AlHfSc₂N (space group No. 123) | HSE (remark: doubtful: it includes the strain energy of another functional's geometry) | E_f: -1.05 eV per atom
CaGa6 (space group P4/mmm) | PET-MAD-S 1.6 (machine-learned potential) | E_f: -0.30 eV per atom
NiPt₂W (space group No. 119) | r²SCAN | E_f: -0.19 eV per atom
RuCoCaGe₂ (space group No. 119) | HSE (remark: doubtful: it includes the strain energy of another functional's geometry) | E_f: -0.41 eV per atom
Rh2ZnMg (space group P4/mmm) | r²SCAN | E_f: -0.45 eV per atom
Ta8Co2SiGe (space group P422) | HSE | E_f: -0.33 eV per atom
KScSe₂ (space group No. 160) | PET-OMAD-S (machine-learned potential) | E_f: -1.51 eV per atom
Na2Al2SSe3 (space group C2) | GGA-PBEsol | E_f: -1.06 eV per atom
La2Cu2GeGa (space group P-6m2) | GGA-PBEsol | E_f: -0.53 eV per atom
YZn₂ (space group No. 227) | MS2 | E_f: -0.36 eV per atom [measured: YZn2 (Imma): formation enthalpy -143.8 kJ/mol (powder, 298 K, zinc vapour pressure by dew point)]
ordered Hg₀.₅Zn₀.₅PbAs₂ (space group No. 82) | r²SCAN | E_f: -0.03 eV per atom
Cu₃Sr₂O₅ (space group No. 65) | r²SCAN | E_f: -1.68 eV per atom
ordered Nb₂Mo₀.₅W₀.₅CN₂ (space group No. 8) | WC (remark: doubtful: it includes the strain energy of another functional's geometry) | E_f: -0.80 eV per atom
VNa₃S₂Se₂ (space group No. 35) | vdW-DF2 | E_f: -1.11 eV per atom
HfZr₂Pb₃O₉ (space group No. 156) | LDA (remark: doubtful: it includes the strain energy of another functional's geometry) | E_f: -2.88 eV per atom
GaCaSi (space group No. 74) | SG4 | E_f: -0.43 eV per atom
Ca2RuH6 (space group Fm-3m) | LDA | E_f: -0.80 eV per atom
ZnAgSH (space group No. 166) | GGA-PBEsol | E_f: -0.09 eV per atom
TiSrP₂O₈ (space group No. 12) | GGA-PBEsol | E_f: -2.79 eV per atom
In₄Cu₂SbPSe₄ (space group No. 21) | BEEF-vdW | E_f: -0.32 eV per atom
ordered ZrTe₀.₂₅Se₁.₇₅ (space group No. 156) | HSE06+D3(BJ) (remark: doubtful: it includes the strain energy of another functional's geometry) | E_f: -1.47 eV per atom
In₂CuSnAu₂ (space group No. 5) | AM05 (remark: doubtful: it includes the strain energy of another functional's geometry) | E_f: -0.01 eV per atom
In₂CaSe₄ (space group No. 97) | WC | E_f: -0.88 eV per atom
Cu₃GaSc₂O₆ (space group No. 12) | MS-B86bl | E_f: -1.90 eV per atom
Mg3GeN3 (space group R-3) | r2SCAN+SOC | E_f: -0.68 eV per atom
Be2CuGaTe4 (space group I-42m) | SCAN (remark: doubtful: it includes the strain energy of another functional's geometry) | E_f: -0.36 eV per atom
PtPdF₆ (space group No. 148) | SG4 | E_f: -1.13 eV per atom
Hf2TiSe3S3 (space group P1) | r2SCAN+rVV10 (remark: doubtful: it includes the strain energy of another functional's geometry) | E_f: -1.61 eV per atom
NiSr₂BaSi₂O₈ (space group No. 164) | GGA-PBEsol | E_f: -2.72 eV per atom
V₂TiN (space group No. 129) | rSCAN (remark: doubtful: it includes the strain energy of another functional's geometry) | E_f: -1.03 eV per atom
Ta2AlSn3 (space group Fmm2) | vdW-DF-cx (remark: doubtful: it includes the strain energy of another functional's geometry) | E_f: 0.04 eV per atom
RuPt3Ni2 (space group P3m1) | r²SCAN | E_f: 0.06 eV per atom